{"compound": "Ag8In", "space_group": "I4/mmm, No. 139", "method": "GGA-PBEsol", "heat of formation [eV per atom]": 0.0}
{"compound": "CrB4", "space_group": "Immm, No. 71", "system": "[100] axis strained uniaxially by +0.8%", "method": "MACE-MPA-0 (machine-learned potential)", "volume per atom [A^3/atom]": 8, "experiment": "unstrained CrB4 (Immm): volume 7.45 Å³/atom (diffraction)"}